Computed values

When Hf<sub>3</sub>N<sub>4</sub>V (space group Pmmm, No. 47) is calculated with GGA-PBEsol, the DOS within ~0.2 eV of E<sub>F</sub> is 0.421 states/eV per atom, the spin polarization near the Fermi level is 15.36 %, the shear modulus (VRH average) is 160.9 GPa, the Hill Young's modulus E<sub>H</sub> is 402.1 GPa, the largest atomic spin magnetic moment is 0.985 μ_B and the Poisson's ratio (Voigt–Reuss–Hill average) is 0.249.

We ran GGA-PBEsol on BaCu2O2 (space group I41/amd) (+6.75% shear strain between [001] and [100]) (remark: doubtful) and found that its mean clamped-ion dielectric constant is 6.305 and its direction-averaged n(0) is 2.511.

When PtZn<sub>2</sub> (space group P-3m1, No. 164) is calculated with PET-OMat-S (machine-learned potential), the E<sub>f</sub> is -0.26 eV per atom.

We ran SevenNet-0 (machine-learned potential) on Ge<sub>6</sub>SiSn (space group I-4, No. 82) (+3% biaxial strain in the (001) plane) and found that its volume is 25.2 Å³/atom.

We ran r2SCAN+D3(BJ) on HfS<sub>3</sub>Se<sub>7</sub>Zr<sub>4</sub> (space group P3m1, No. 156) (+1% uniaxial strain along [11-20]) and found that its lowest zone-center optical phonon frequency (negative if imaginary) is 13.26 cm⁻¹.

We ran r2SCAN meta-GGA on AlO<sub>6</sub>Pb<sub>2</sub>Ta (space group Fm-3m, No. 225) (-3% biaxial strain in the (001) plane) and found that its volume is 11.7 Å³/atom.

When Hf<sub>6</sub>N<sub>2</sub>O (space group P-31m, No. 162) (at 7.5 GPa) is calculated with GGA-PBEsol, the DOS within ~0.2 eV of E<sub>F</sub> is 0.657 states/eV per atom.

When Si<sub>3</sub>Sn (space group Pmmn, No. 59) is calculated with DFT-LDA, the volume is 22.5 Å³/atom.

We ran HSE06 hybrid DFT on NbPd<sub>2</sub> (space group C2/m, No. 12) and found that its DOS within ~0.4 eV of E<sub>F</sub> is 0.495 states/eV per atom and its Γ-point frequency of the computational cell's topmost phonon branch is 220.3 cm⁻¹.

When AlAs<sub>2</sub>B<sub>3</sub>P<sub>2</sub> (space group P3m1, No. 156) (+2% biaxial strain in the (0001) plane, other dimensions held) is calculated with PET-OMat-S (machine-learned potential), the lowest zone-center optical phonon frequency (negative if imaginary) is 70.90 cm⁻¹.

When Co<sub>2</sub>Ge<sub>2</sub>Lu (space group I4/mmm, No. 139) is calculated with MACE-MPA-0 (machine-learned potential) (remark: without LO-TO splitting), the highest phonon wavenumber at q = 0 (without LO–TO splitting) is 269 cm⁻¹.

When MoNi5 (space group Cmmm) is calculated with DFT-LDA, the volume is 10.8 Å³/atom.

When CTe2 (space group Pa-3) (at 6 GPa) is calculated with PBEsol+D3(BJ) (remark: without LO-TO splitting), the highest phonon wavenumber at q = 0 (without LO–TO splitting) is 968 cm⁻¹.

We ran LDA+SOC on Sr2PtH4 (space group I4/mmm) (+2% biaxial strain in the (001) plane) and found that its strain energy is 3.499 meV atom⁻¹ and its avg. in-plane stress (+ = tension) is 2.024 GPa.

We ran r2SCAN meta-GGA on In5As4Sb (space group R3m) (remark: without LO-TO splitting) and found that its highest phonon wavenumber at q = 0 (without LO–TO splitting) is 223 cm⁻¹.

When tetragonal Si<sub>2</sub>Y (+1.5% uniaxial strain along [100]) is calculated with PET-OMat-S (machine-learned potential), the strain energy is 0.408 meV atom⁻¹ and the applied uniaxial stress (σ > 0 for tension) is 0.523 GPa.

We ran r2SCAN+D3(BJ)-ATM on Cl<sub>4</sub>O<sub>4</sub>Sc<sub>3</sub>V (space group Fmm2, No. 42) and found that its volume is 18.0 Å³/atom.

When CuAl (space group P6/mmm) (on the lattice of NiAl) is calculated with GGA-PBEsol, the DOS within ~0.2 eV of E<sub>F</sub> is 0.270 states/eV per atom.

When Ag<sub>2</sub>CaGa (space group R-3m, No. 166) is calculated with GGA-PBEsol, the volume is 20.9 Å³/atom.

When Al<sub>4</sub>AsBi<sub>2</sub>Sb (space group P2/m, No. 10) (at 2 GPa) is calculated with DFT-LDA, the lowest zone-center optical phonon frequency (negative if imaginary) is -27.70 cm⁻¹.

When hexagonal Sb<sub>2</sub>Te (+0.8% uniaxial strain along [1-100]) is calculated with vdW-DF, the volume is 37.1 Å³/atom.

When L10 IrTa is calculated with r2SCAN meta-GGA, the calculated density is 19.56 g/cc, the mean nearest-neighbor separation is 2.795 Å, the cell parameter a is 2.871 Å, the lattice parameter c is 3.842 Å and the mean distance d<sub>avg</sub> of the 12 nearest atoms from the Ir site is 2.821 Å.

We ran HSE06+D3(BJ) on NbTe<sub>2</sub> (space group R3m, No. 160) (remark: without LO-TO splitting) and found that its highest phonon wavenumber at q = 0 (without LO–TO splitting) is 274 cm⁻¹. As measured, NbTe2 (monoclinic distorted 1T, C2/m) has a highest zone-centre phonon of 254.1 cm⁻¹ (Raman spectroscopy).

When Al<sub>2</sub>As<sub>3</sub>B (space group I-4m2, No. 119) (+0.75% biaxial strain in the (001) plane) is calculated with DSH, the computed lowest direct band-gap energy E<sub>dir</sub> is 1.576 eV.

We ran HSE12s on Al<sub>3</sub>PdSc<sub>2</sub> (space group R-3m, No. 166) and found that its lowest zone-center optical phonon frequency (negative if imaginary) is 125.6 cm⁻¹.

We ran MS-B86bl on Cl<sub>4</sub>K<sub>2</sub>Pt (space group P4/mmm, No. 123) and found that its E<sub>f</sub> is -1.29 eV per atom. As measured, it has a formation enthalpy of -1.5612 eV/atom (298 K).

We ran PET-OMat-S (machine-learned potential) on Co<sub>2</sub>Fe<sub>8</sub>GaSn (space group I4/mmm, No. 139) and found that its volume is 12.3 Å³/atom.

We ran PET-OMAD-S (machine-learned potential) on LuNNiSi (space group P4/nmm, No. 129) and found that its shear modulus (VRH average) is 61.27 GPa, its Hill Young's modulus E<sub>H</sub> is 161.4 GPa, its single-crystal elastic constant C11 is 181.8 GPa, its single-crystal elastic constant C12 is 117.9 GPa, its single-crystal elastic constant C13 is 113.8 GPa and its single-crystal elastic constant C33 is 301.2 GPa.

We ran r2SCAN meta-GGA on CoFeGaTi (space group F-43m, No. 216) and found that its volume is 11.9 Å³/atom.

When CSn<sub>2</sub> (space group I-4m2, No. 119) is calculated with GGA-PBEsol, the volume is 21.5 Å³/atom.

We ran HSE06 hybrid DFT on thortveitite-type O<sub>7</sub>Si<sub>2</sub>Y<sub>2</sub> (-0.75% biaxial strain in the (100) plane) and found that its computed lowest direct band-gap energy E<sub>dir</sub> is 6.592 eV.

When O<sub>8</sub>SiZr<sub>3</sub> (space group I-42m, No. 121) is calculated with SevenNet-0 (machine-learned potential), the volume is 11.1 Å³/atom.